Crystal; Symmetry; Case; Theory; Calculated band gap [eV]; experimental value
A-type yttrium sesquioxide; P-3m1; +5.4% shear strain between [0001] and [11-20]; sX-LDA; 5.5; unstrained Y2O3 (Ia-3): band gap 5.6 eV (approximate)
carbon dioxide phase I; -; -; HSE06+D3; 8.6; -
tetragonal NiAlCu₂; I-4m2; -; vdW-DF; 0.0; -
tetragonal Ta₃In; P4/mmm; +2.4% uniaxial strain along [001]; DFT (LDA); 0.0; -
monoclinic YAgSn₂S₄; P2/m; +2% uniaxial strain along [001], other dimensions held; DD-r2SCANH; 1.3; -
defect chalcopyrite manganese selenogallate; -; -1.2% biaxial strain in the (001) plane; DFT-HSE06; 2.4; unstrained MnGa2Se4 (defective chalcopyrite, I-4): band gap 2.67 eV (single crystal, 0 K, temperature-dependent optical absorption)
CaCd2Ag2; I4/mmm; -; HSEsol+SOC; 0.0; -
tetragonal Cs₂MgTiTe₄; I-42m; -; DFT (LDA); 1.2; -
triclinic SiGeO₄; P1; at 6 GPa; DD-PBE0+SOC; 8.6; -
PbSi3Ge4; R3m; -; optB88-vdW; 0.0; -
Cd2STe; R3m; -; DFT-PBEsol; 0.0; -
monoclinic ZrTiSe₄; P2/m; -1% uniaxial strain along [010]; optB88-vdW; 0.0; -
trigonal tellurium; P3₁21; at 1 GPa; r2SCAN+D3(BJ); 0.2; Te (P3121) at ambient pressure: band gap 0.33 eV
rhombohedral Mg₂Pb₃; R-3m; -; HISS; 0.0; -
ScCuPb; F-43m; -; TM; 0.0; -
Sc2HfIr2; P-3m1; +2.25% uniaxial strain along [11-20]; DFT-PBEsol; 0.0; -
Ta2GaC MAX phase; P63/mmc; +2.4% biaxial strain in the (0001) plane; DFT-HSE06; 0.0; -
Zr3Mo2; R-3m; -; DFT-HSE06; 0.0; -
cubic magnesium indium selenide; Fd-3m; -; GW (G0W0 from r2SCAN); 2.0; -
ZnCd4In2S8; I-4m2; -; r2SCAN0; 3.1; -
monoclinic RbC₂O₂; C2/m; -; DFT-HSE06; 4.2; -
α-beryllium monoxide; -; +2% uniaxial strain along [1-100], other dimensions held; HISS; 10.6; unstrained BeO (P63mc): band gap 10.6 eV
GeSi2; I41/amd; -; DFT-HSE06; 1.1; -
rhombohedral InAl₃PSb₃; R3m; -3% uniaxial strain along [11-20], other dimensions held; r2SCAN+D3(BJ); 0.6; -